## rock salt lithium chloride
PET-OMAD-S (machine-learned potential) results
cell volume per atom: 16.2 Å³ per atom
experiment: volume = 17.00 Å³/atom (diffraction)

## ruthenium oxide (P42/mnm), +3% (001) biaxial strain
LDA results
cell volume per atom: 10.4 Å³ per atom
experiment: unstrained RuO2 (P42/mnm): volume = 10.45 Å³/atom (diffraction)

## LiScS2 (R-3m)
optB88-vdW results
cell volume per atom: 18.0 Å³ per atom

## InAl2PAs2 (P3m1)
PBEsol results
cell volume per atom: 23.7 Å³ per atom

## fcc iridium
LDA results
cell volume per atom: 14.0 Å³ per atom
experiment: volume = 14.15 Å³/atom (diffraction)

## La3ScN (Pm-3m)
r2SCAN results
cell volume per atom: 27.8 Å³ per atom

## MgZnAl4O8 (F-43m)
PBEsol results
cell volume per atom: 9.5 Å³ per atom

## CsRb3Pd2C4 (Cm)
PBEsol results
cell volume per atom: 26.5 Å³ per atom

## zircon-type LuPO4 (I41/amd), at 3 GPa
PET-OMAD-S (machine-learned potential) results
cell volume per atom: 11.3 Å³ per atom
experiment: LuPO4 (I41/amd) at ambient pressure: volume = 11.45 Å³/atom (diffraction)

## MgZnO2 (R3m)
PBEsol results
cell volume per atom: 11.9 Å³ per atom

## AlB2N3 (I-4m2), +1% (100) biaxial strain
PET-OMat-S (machine-learned potential) results
cell volume per atom: 7.5 Å³ per atom

## GaAlN2 (R3m), uniaxial strain ε = +0.5% along [1-100]
PBE results
cell volume per atom: 11.3 Å³ per atom